BaMn2F8 [#97] was studied in PBE+U, where its formation energy equals -3.1 eV per atom.
ordered Sn0.5Si0.5O2 [#5] was studied in r²SCAN, where its calculated smallest direct gap equals 3.646 eV.
Co2Si [P63/mmc] (at 6 GPa) was studied in CHGNet 0.3.0 (machine-learned potential), where its volume equals 10 Å³ per atom. Experiment gives Co2Si (Pnma) at ambient pressure a volume of 10.89 Å³/atom (diffraction).
Within LDA, ScZnAlO4 [#160] is found to have a formation energy of -3.1 eV per atom.
silicon carbide (SiC) [#194] was studied in PBE (remark: doubtful: it includes the strain energy of another functional's geometry), where its energy relative to the zinc blende structure equals 820.0 meV/atom.
Within PBE, HfSiCSn [Pmm2] is found to have a volume of 19 Å³ per atom.
Within MACE-MPA-0 (machine-learned potential), niobium arsenide (NbAs) [#109] is found to have a bulk modulus of 177 GPa. Experimentally, NbAs (I41md) has a bulk modulus of 179.6 GPa (tetragonal, powder, 300 K, high-pressure XRD).
RbSr3AsSe2 [#123] ((001)-plane biaxial strain: -1%) was studied in r²SCAN, where its strain normal to the (001) plane equals 0.198 %.
Within PBE, ordered PtRuGe0.5Si1.5 [#6] ((001)-plane biaxial strain: -3%) is found to have a volume of 14 Å³ per atom.
NaCuO [#123] was studied in PBE (remark: doubtful), where its hole mass (harmonic mean over directions) equals 2.078 m_e.
Within PBE, NbWCr2N2 [#129] (ordered, space group P4/nmm, 50% unlike pairs) is found to have a formation energy of -0.5 eV per atom.
Al3As2Sb [#156] was studied in PBE (remark: without LO-TO splitting), where its highest zone-center phonon frequency equals 358 cm⁻¹.